Compound  Symmetry  Case  Functional  Remark  Result  experiment
ordered Mg<sub>0.75</sub>Hg<sub>0.25</sub>Te  Cmmm, no. 65  -  SCAN  -  N(E) within ~0.2 eV of E<sub>F</sub> 0.257 states/eV per atom  -
beta-PtAl  -  -  PET-OMAD-S (machine-learned potential)  -  enthalpy of formation -0.9 eV/atom  PtAl (P213): formation enthalpy -47.95 kcal/mol (298 K)
Ca2BiSbO6  C2/m  -  HSE06 hybrid DFT  without LO-TO splitting  highest optical phonon frequency at Γ 701 1/cm  -
BaLuPd<sub>2</sub>P<sub>2</sub>  C2/m, no. 12  -  HISS  -  average volume per atom 21 Å³ per atom  -
epsilon-dititanium nitride  -  -  r2SCAN+SOC  -  average volume per atom 12 Å³ per atom  volume 12.37 Å³/atom (diffraction)
F (fluorine)  C2/m, no. 12  at 1.5 GPa  HSE06+D3  -  lowest zone-center optical phonon frequency (negative if imaginary) 65.40 1/cm  -
BePbGe2P4  I-4  on the lattice of BeCdGe2P4  r2SCAN meta-GGA  -  lowest zone-center optical phonon frequency (negative if imaginary) 29.09 1/cm  -
FrK2I2Br  Cm  on the lattice of FrRb2I2Br  DFT (PBEsol)  without LO-TO splitting  highest optical phonon frequency at Γ 119 1/cm  -
ordered LaW<sub>2</sub>Si<sub>1.5</sub>Ge<sub>0.5</sub>C  I4mm, no. 107  -  MS1  -  N(E) within ~0.4 eV of E<sub>F</sub> 0.420 states/eV per atom; formation energy referenced to the P4/mmm phases of LaW<sub>2</sub>Si<sub>2</sub>C and LaW<sub>2</sub>Ge<sub>2</sub>C -0.342 meV per atom  -
zincite (zinc oxide)  -  +0.5% uniaxial strain along [1-100]  optB88-vdW  -  average volume per atom 12 Å³ per atom  unstrained ZnO (P63mc): volume 11.90 Å³/atom (293 K, diffraction)
ordered Cs<sub>0.5</sub>K<sub>1.5</sub>AgAs  Pm, no. 6  -  DFT (PBEsol)  -  G<sub>VRH</sub> 9.60 GPa; Young's modulus (Voigt–Reuss–Hill average) 25.03 GPa; maximum zone-centre vibrational frequency of the computational cell 225.6 1/cm; formation energy referenced to the Cmcm phases of Cs<sub>2</sub>AgAs and K<sub>2</sub>AgAs 14.07 meV per atom; Poisson's ratio (Hill) 0.303; longitudinal wave speed c<sub>L</sub> in a polycrystal 2.858 km/s  -
Ga<sub>2</sub>AlPAs<sub>2</sub>  P3m1, no. 156  -  DFT (PBEsol)  -  single-crystal elastic constant C13 37.32 GPa; single-crystal elastic constant C33 151.4 GPa; single-crystal elastic constant C44 39.08 GPa; Poisson's ratio (Hill) 0.255; theoretical Vickers hardness (H<sub>v</sub>, empirical model) 6.722 GPa; longitudinal wave speed c<sub>L</sub> in a polycrystal 5.550 km/s  -
Ru<sub>2</sub>CuAl<sub>3</sub>  Cmmm, no. 65  -  HISS  -  lowest zone-center optical phonon frequency (negative if imaginary) 158.1 1/cm  -
HgGa<sub>2</sub>SnAs<sub>4</sub>  I-42m, no. 121  -  DFT (PBEsol)  -  G<sub>VRH</sub> 31.31 GPa; Young's modulus (Voigt–Reuss–Hill average) 80.24 GPa; single-crystal elastic constant C11 88.91 GPa; single-crystal elastic constant C12 47.10 GPa; single-crystal elastic constant C13 47.31 GPa; single-crystal elastic constant C33 89.34 GPa  -
BaSrCaAs<sub>2</sub>  Cmc2<sub>1</sub>, no. 36  -  DFT (PBEsol)  -  enthalpy of formation -1.1 eV/atom  -
CuAg  Fd-3m, no. 227  -  r2SCAN meta-GGA  -  enthalpy of formation 0.1 eV/atom  -
PtS<sub>2</sub> (platinum disulfide)  Fd-3m, no. 227  -  GFN1-xTB (tight binding)  -  average volume per atom 21 Å³ per atom  PtS2 (P-3m1): volume 18.26 Å³/atom (diffraction)
Cd<sub>6</sub>ZnS<sub>7</sub>  R3m, no. 160  -  Stillinger-Weber (force field)  -  single-crystal elastic constant C44 37.47 GPa; Poisson's ratio (Hill) 0.243; longitudinal wave speed c<sub>L</sub> in a polycrystal 5.048 km/s; transverse sound velocity v<sub>t</sub> of the polycrystalline aggregate 2.942 km/s; Θ<sub>D</sub> (elastic) 336.7 K  -
ordered Rb<sub>0.5</sub>Na<sub>0.5</sub>Au<sub>2</sub>P  I-4, no. 82  -  DFT (PBEsol)  -  volumetric mass density 6.791 g/cc; mean nearest-neighbour distance 2.611 Å; unit cell dimension a 5.649 Å; cell length c 14.69 Å; average distance from the Na site to its 20 nearest neighbors 4.107 Å  -
Cd4Hg2Se2TeS3  C2  at 2 GPa  PET-MAD-S 1.6 (machine-learned potential)  without LO-TO splitting  highest optical phonon frequency at Γ 280 1/cm  -
Y<sub>4</sub>AgCd  P4/mmm, no. 123  -  MACE-MPA-0 (machine-learned potential)  -  lowest zone-center optical phonon frequency (negative if imaginary) 54.74 1/cm  -
Ta<sub>3</sub>Pt<sub>4</sub>  I4/mmm, no. 139  -  HISS  -  average volume per atom 16 Å³ per atom  -
Rb<sub>2</sub>ZrF<sub>4</sub>Cl<sub>2</sub>  C2/m, no. 12  -  SevenNet-0 (machine-learned potential)  -  average volume per atom 24 Å³ per atom  -
CsKLuInCl6  R3  -  HSE06 hybrid DFT  -  calculated direct gap E<sub>g</sub>,dir 4.409 eV  -
K2PbSnAs2  P3m1  -  DFT-LDA  -  average volume per atom 30 Å³ per atom  -
La<sub>2</sub>PtSe  P4/mmm, no. 123  -  MACE-MPA-0 (machine-learned potential)  -  average volume per atom 28 Å³ per atom  -
Cs<sub>2</sub>PbZn<sub>2</sub>S<sub>4</sub>  C2/m, no. 12  -  r2SCAN meta-GGA  -  average volume per atom 28 Å³ per atom  -
CsRbYInO<sub>4</sub>  P2/m, no. 10  -  r2SCAN+D3(BJ)  -  average volume per atom 17 Å³ per atom  -
Ba<sub>3</sub>W<sub>2</sub>N<sub>6</sub>  I4/mmm, no. 139  -  HSE06 hybrid DFT  -  calculated E<sub>g</sub> 0.0 eV  -
Ti<sub>3</sub>IrGa<sub>5</sub>  P-62m, no. 189  -  DFT (PBEsol)  -  bulk modulus 137 GPa  -
AlSbO4  P2/c  -  DFT (PBEsol)  without LO-TO splitting  highest optical phonon frequency at Γ 773 1/cm  -
Al3PAs2  Imm2  -  mBJ  -  hole effective mass (harmonic mean over directions) 0.386 m0  -